DFT results

Crystal & Space group & Case & Functional & Remark & Bulk modulus [GPa] & experiment \\
\hline
Ga$_2$AlNAs$_2$ & P3m1 & - & PBEsol & - & 89 & - \\
InGa$_4$AlAs$_6$ & Cm & - & GFN1-xTB (tight binding) & - & 60 & - \\
cubic perovskite lead metastannate & Pm-3m & - & CHGNet 0.3.0 (machine-learned potential) & - & 136 & - \\
zincblende tin carbide & F-43m & - & PBEsol & - & 135 & - \\
cubic Laves phase lanthanum dialuminide & - & - & r2SCAN & - & 70 & bulk modulus = 69 GPa \\
SrSe$_2$ & I4/mcm & using the SrS$_2$ cell parameters & WC & - & 91 & - \\
tetragonal barium hafnium niobium oxide (Ba2HfNbO6) & P4/mmm & - & MACE-MPA-0 (machine-learned potential) & - & 155 & - \\
Ga$_2$AlPAs$_2$ & Imm2 & - & PET-OMat-S (machine-learned potential) & - & 67 & - \\
NbMnN & I-4m2 & - & MACE-MPA-0 (machine-learned potential) & - & 120 & - \\
In2Ga2SSe3 & R3m & - & PET-OMAD-S+D3(BJ) (machine-learned potential) & - & 38 & - \\
trigonal gold scandium gallium selenide (Au2ScGaSe4) & P-3m1 & - & r2SCAN+D3(BJ) & - & 63 & - \\
tungsten & - & - & PBEsol & - & 326 & bulk modulus = 311.5 GPa \\
GaAlP$_2$ & P-4m2 & - & PBE & - & 79 & - \\
HfIr3Rh3As4 & Amm2 & - & MACE-MPA-0 (machine-learned potential) & - & 211 & - \\
SrFe$_2$TiO$_6$ & R3 & - & MACE-MPA-0 (machine-learned potential) & - & 154 & - \\
rocksalt zinc(II) oxide & - & - & PBEsol & - & 188 & bulk modulus = 202.5 GPa (powder, 300 K, high-pressure X-ray diffraction) \\
In$_2$TeSe & R3m & - & PBE+D3(BJ) & - & 25 & - \\
Ag$_2$ClI & R-3m & - & PET-OMat-S (machine-learned potential) & - & 38 & - \\
cubic germanium monotelluride & - & - & PBEsol & - & 57 & GeTe (R3m): bulk modulus = 49.9 GPa \\
Hf$_2$NTe & Pmm2 & - & MACE-MPA-0 (machine-learned potential) & doubtful: it relaxed to a cell whose proportions differ from the given one's by over 8% & 132 & - \\
TiGe$_3$ & Pm-3n & - & PET-OMat-S (machine-learned potential) & - & 89 & - \\
GeZnO$_2$ & Pmn2$_1$ & - & MACE-MPA-0 (machine-learned potential) & - & 21 & - \\
SnTi2O6 & C2 & - & PBEsol & - & 6 & - \\
monteponite (cadmium(II) oxide) & - & using the CaO cell parameters & PBE & - & 107 & unstrained CdO (monteponite, Fm-3m): bulk modulus = 148 GPa (isothermal) \\